Computed values

Calculations on TaFeGa₅ in P4/mmm, #123 (under biaxial strain of -1.5% in the (001) plane) with r²SCAN yield a calculated energy gap of 0.0 eV. Calculations on BaCrS₂ in P4/nmm, #129 (++−− spin pattern) with HSE06 yield a calculated energy gap of 1.5 eV. Calculations on Al₅Ga₃As₆Sb₂ in Cm, #8 with PBEsol yield a calculated energy gap of 0.3 eV. With HSE06, we obtain for Hg3Zn4Te7 in R3m (-4.5% biaxial strain in the (0001) plane) a calculated energy gap of 0.5 eV. Calculations on InGa2Se4 in P-42m with LDA (remark: doubtful: it relaxed to a cell whose proportions differ from the given one's by over 8%) yield a calculated energy gap of 0.0 eV. Calculations on monoclinic Ga₂Se₃ with PBEsol yield a calculated energy gap of 1.1 eV. In experiments on it, the band gap is 1.98 eV (β, 300 K, indirect, optical absorption). Calculations on LiSb₃O₈ in P2₁/c, #14 with DD-r²SCANH yield a calculated energy gap of 4.3 eV. Calculations on Pb₂CdBeSe₄ in P3m1, #156 with r²SCANh yield a calculated energy gap of 1.3 eV. With r²SCAN, we obtain for Ti₃S in P6₃22, #182 a calculated energy gap of 0.0 eV. Experimentally, Ti3S (phase not stated) has a band gap of 0 eV (metallic, no gap). Calculations on CdSnO₂ in Pmm2, #25 with r²SCAN+D3(BJ) yield a calculated energy gap of 0.8 eV. Calculations on Fe₂N in P3̄1m, #162 with HSE06 yield a calculated energy gap of 0.0 eV. With GW (G0W0@r²SCAN), we obtain for SrCuSeF in P4/nmm, #129 (in the SrCuSF lattice) a calculated energy gap of 2.9 eV. As measured, SrCuSeF (P4/nmm) has a band gap of 2.8 eV (film, UV-vis-NIR optical transmission). With HSE06+D3, we obtain for Al₃TeSe₂ in C2/m, #12 (in the Ga₃TeSe₂ lattice) a calculated energy gap of 2.3 eV. With WC, we obtain for wurtzite InN (strained +3% in shear between [112̄0] and [11̄00]) a calculated energy gap of 0.0 eV. When unstrained InN (P63mc) is measured, the band gap is 0.7 eV (300 K, direct). With HSE06, we obtain for Rb₂SrSn₂Se₄ in C2/m, #12 a calculated energy gap of 1.2 eV. Calculations on TiTlBr6 in R-3 (on the lattice of TiInBr6) with r²SCAN yield a calculated energy gap of 0.0 eV. With PBEsol, we obtain for thortveitite-type Zn₂V₂O₇ (under biaxial strain of -3% in the (001) plane) (remark: doubtful: it relaxed to a cell whose proportions differ from the given one's by over 8%) a calculated energy gap of 1.7 eV. With HSE06, we obtain for Zr₂BAs in Cmcm, #63 a calculated energy gap of 0.0 eV. Calculations on BaMgTe2 in P4/mmm with SCAN yield a calculated energy gap of 0.2 eV. Calculations on NaScRuH₆ in F4̄3m, #216 with PBEsol+U+SOC yield a calculated energy gap of 2.4 eV. With HSE06, we obtain for KLiNb₂S₆ in R3, #146 a calculated energy gap of 2.0 eV. Calculations on LaTlS₂ in R3̄m, #166 with HSE06 yield a calculated energy gap of 2.7 eV. With rVV10, we obtain for C4H9N5 in C2/c a calculated energy gap of 5.0 eV. With evGW@r²SCAN, we obtain for AgGaP₂Se₆ in P3̄1c, #163 a calculated energy gap of 1.8 eV. As measured, AgGaP2Se6 (β, trigonal) has a band gap of 1.91 eV.